When monoclinic antimony pentachloride (space group #14) (at 1 GPa) is calculated with rVV10, the atomic volume is 25 A^3/atom. In experiments on SbCl5 (P21/c) at ambient pressure, the volume is 27.27 Å³/atom (diffraction).
We ran r2SCAN on CsCl-type indium(III) phosphide and found that its atomic volume is 20 A^3/atom. Measurements on InP (F-43m) find a volume of 25.41 Å³/atom (diffraction).
When cubic NiMgAs (space group #216) is calculated with HSE06, the atomic volume is 16 A^3/atom.
We ran PBEsol on orthorhombic Cu₂HgGeSe₃Te (space group #38) and found that its atomic volume is 24 A^3/atom.